Simulation summary

compound  symmetry  case  functional  remark  result  measured
manganese disulfide  P-1  nanosheet, 2L  r2SCAN+D3(BJ)  -  average nearest-neighbor distance ⟨dNN⟩ 2.204 Å; thickness d from the bottommost to the topmost atom 9.113 Å; mean interlayer spacing ⟨d⟩ 5.921 Å  -
WMoS4  P-3m1  Re atom occupying a Mo lattice site, substituted fraction x = 1/8  HSE06  -  calculated energy gap between occupied and unoccupied states 0.000 eV  -
MnCoPdNi  Pmm2  (110) surface, 4.2 Å film  PBEsol  -  average nearest-neighbor distance ⟨dNN⟩ 2.409 Å; film thickness (nucleus to nucleus) 2.224 Å; closest atom–atom distance 2.322 Å  -
In2GaSb3  P3m1  -  AM05  -  D(E) averaged from about 0.4 eV below to about 0.4 eV above EF 0.043 states/eV per atom  -
SrZn2Sb2  P-3m1  (11-20) surface, 6.7 Å film  r²SCAN  -  electron affinity χ 3.21 eV  -
Y3LuAl2O9  P31m  -  PBEsol  -  harmonic average of the effective mass of holes over crystal directions 1.536 mₑ  -
monoclinic hafnium dioxide (010)  P21/c  d_slab = 7.7 Å  HSE06@PBE  -  calculated smallest direct gap 3.406 eV  bulk HfO2 (monoclinic, P21/c): smallest direct gap 5.61 eV (powder, 300 K, diffuse reflectance)
Ge3Si2C (100)  Imm2  d_slab = 3.6 Å  LDA  -  electron affinity χ 4.39 eV  -
θ-TaN  P-6m2  neutral Ta vacancy, 36-atom cell, N-rich  PBEsol  -  E_f 1.09 eV  -
NbW3  Cmmm  -  r²SCAN  -  volume 16.4 Å^3/atom  -
PtAu  P4/mmm  -  optB88-vdW  -  GH 32.78 GPa; E_Hill 93.01 GPa; mixing energy relative to Pt and Au in the Fm-3m structure 73.71 meV atom⁻¹; Poisson's ratio (Voigt–Reuss–Hill average) 0.419; polycrystalline longitudinal sound velocity 3.485 km/s; isotropic aggregate VS 1.303 km/s  -
tantalum(IV) sulfide  R-3m  -  PBE+D3(BJ)  -  DOS at the Fermi level 0.486 states/eV per atom; mean Fermi speed 6.053 10⁵ m/s  -
K2TlIn (110)  F-43m  d_slab = 5.8 Å  PBE  -  E_vac − EF 1.99 eV  -
Na2CdSnSe4 (010)  C2/m  d_slab = 8.0 Å  PBEsol  -  calculated Eg 1.51 eV  -
HfZrSn4S8Se4  P1  neutral Se monovacancy (site 2 of 4), 36-atom supercell  HSE06  doubtful: the moment doesn't fit the electron count, so bands are partly filled on this k-mesh  calculated maximum gap around the Fermi energy 0.361 eV; calculated energy gap between occupied and unoccupied states 0.000 eV; net spin magnetic moment per cell 0.994 μ_B; largest atomic spin magnetic moment 0.143 μ_B  -
Li2GaAlO4  C2/m  -  LDA  -  electron effective mass 0.46 mₑ  -